Computed values

When rutile hafnium(IV) oxide (uniaxial [110] strain of +3%, laterally clamped) is calculated with GLLB-SC, the calculated smallest direct gap is 6.863 eV. In the lab, unstrained HfO2 (phase not stated) shows a smallest direct gap of 5.9 eV.

When Pt1 S4 Zr1 [P2/m] (ε_[001] = +2%, uniaxial) is calculated with GW (G₀W₀@PBE), the calculated smallest direct gap is 1.330 eV.

When B1 aluminium nitride (-3% isotropic strain within the (110) plane) is calculated with HSE06 hybrid DFT, the calculated smallest direct gap is 7.620 eV. Measurements on AlN (F-43m) find a smallest direct gap of 5.93 eV (film, spectroscopic ellipsometry).

When a sheet of GeSb2Te4 is calculated with HSE06@PBE, the calculated smallest direct gap is 0.827 eV.

We ran HSE06+D3(BJ)-ATM on Mg4As2O9 [P-3] (P-3 order with 67% unlike pairs) and found that its calculated smallest direct gap is 2.942 eV.

When Co1 Si1 V1 [F-43m] is calculated with r2SCAN meta-GGA, the calculated smallest direct gap is 1.371 eV.

We ran HSE06@PBE on Bi6 Se1 Te5 [P3m1] (-3% (0001) biaxial strain, out-of-plane dimension fixed) (remark: doubtful: the k-points may have missed a band edge, or a crossing of bands) and found that its calculated smallest direct gap is 0.252 eV.

When Sr3ZrHf2O9 [P4/mmm] is calculated with PBE0@PBE, the calculated smallest direct gap is 6.441 eV.

We ran SCAN on carbon dioxide (CO2) [P6322] and found that its calculated smallest direct gap is 6.453 eV.

We ran DFT (PBEsol) on rhombohedral LaGaO3 [R-3c] and found that its calculated smallest direct gap is 3.828 eV. As measured, LaGaO3 (orthorhombic perovskite, Pnma) has a band gap of 4.4 eV.

We ran GW (G₀W₀@PBE) on Nb1 O5 Ta1 [Pm] (uniaxial [100] strain of +2%, laterally clamped) and found that its calculated smallest direct gap is 3.883 eV.

When rock-salt boron nitride is calculated with GW (G₀W₀@PBE), the calculated smallest direct gap is 6.706 eV. Measurements on BN (hexagonal (layered), P63/mmc) find a smallest direct gap of 6.42 eV (film, 300 K, photocurrent excitation spectroscopy).

When InGa2Al3As6 [Cm] (-1% biaxial strain in the (001) plane) is calculated with HSE06@PBE, the calculated smallest direct gap is 1.408 eV.

We ran PBEsol+D3 on As3 Ga6 P1 Sb2 [Pmm2] and found that its calculated smallest direct gap is 0.280 eV.

When SiO2 [P6222] (-1% uniaxial strain along [11-20]) is calculated with DFT (PBE), the calculated smallest direct gap is 5.714 eV. As measured, unstrained SiO2 (P42/mnm) has an optical gap of 8.75 eV (single crystal, 290 K, optical absorption threshold).

When cubic perovskite CaHfO3 [Pm-3m] (at 4 GPa) is calculated with GW (G₀W₀@LDA), the calculated smallest direct gap is 5.811 eV.

When ordered Si0.5Sn0.5O2 [Cmmm] is calculated with DFT (PBEsol), the calculated smallest direct gap is 2.071 eV.

When Hf2 K1 La1 O6 [P4/mmm] is calculated with revTPSS, the calculated smallest direct gap is 3.763 eV.

When PSN (Pb2ScNbO6) [P4/mmm] (keeping the Ba2ScNbO6 lattice) is calculated with r2SCAN meta-GGA, the calculated smallest direct gap is 1.884 eV. When unstrained Pb2ScNbO6 (alloy, Pm-3m) is measured, the band gap is 3.2 eV (optical absorption edge).

We ran HSEsol on Al1 N4 Y3 [P3m1] and found that its calculated smallest direct gap is 3.097 eV.

We ran PBE0@PBE on Mg2 Se1 Te3 Zn2 [Pmm2] and found that its calculated smallest direct gap is 2.752 eV.

When ordered Sn0.125Si0.875 [Cm] (keeping the GeSi7 lattice) is calculated with HSE06 hybrid DFT (remark: doubtful: the step to a band edge, which was taken from another method's bands, may not hold here), the calculated smallest direct gap is 0.922 eV.

When a free-standing 2D crystal of Bi1 Sb1 Se1 Te2 (under an in-plane biaxial strain of +2%) is calculated with HSEsol, the calculated smallest direct gap is 1.320 eV.

When a free-standing 2D crystal of Ge1 Sb2 Se2 Te2 (uniaxially strained in-plane by -2%, normal to a shortest lattice vector) is calculated with rVV10, the calculated smallest direct gap is 0.524 eV.

When rock-salt lithium hydride is calculated with HSE06 hybrid DFT (remark: doubtful: the k-points may have missed a band edge, or a crossing of bands), the calculated smallest direct gap is 3.993 eV.

We ran PBE0+D3(BJ)-ATM on 2H-SiC [P63mc] (started as wurtzite) and found that its calculated smallest direct gap is 5.794 eV. As measured, SiC (cubic, F-43m) has a smallest direct gap of 6.0 eV (300 K).

When antifluorite Mg2Ge [Fm-3m] (at 1.5 GPa) is calculated with HSE06@PBE, the calculated smallest direct gap is 1.895 eV. Experiment gives Mg2Ge (Fm-3m) at ambient pressure a smallest direct gap of 1.64 eV.

When sulvanite copper niobium selenide [P-43m] is calculated with DFT (PBEsol), the calculated smallest direct gap is 1.809 eV. Measurements on Cu3NbSe4 (P-43m) find a smallest direct gap of 2.45 eV (powder, optical absorption).

We ran PBEsol+D3 on Ga1 In2 P3 [I-4m2] and found that its calculated smallest direct gap is 0.911 eV.

We ran r2SCAN meta-GGA on ordered ZnSe0.5Te0.5 [P-4m2] (+0.5% isotropic strain within the (100) plane) and found that its calculated smallest direct gap is 1.463 eV. When unstrained ZnSe0.5Te0.5 (alloy, F-43m) is measured, the band gap is 2.3 eV.

When calcium titanium trioxide (CaTiO3) [P4mm] is calculated with HSE06+D3(BJ), the calculated smallest direct gap is 4.483 eV. Experiment gives CaTiO3 (orthorhombic perovskite, Pnma) a smallest direct gap of 3.5 eV (Gamma-Gamma, approximate).

When WMoS4 [P-6m2] (at 6 GPa) is calculated with GLLB-SC, the calculated smallest direct gap is 1.863 eV. Experimentally, Mo0.5W0.5S2 (alloy, P63/mmc) at ambient pressure has a smallest direct gap of 1.86 eV (300 K, A exciton transition energy, exciton binding not added).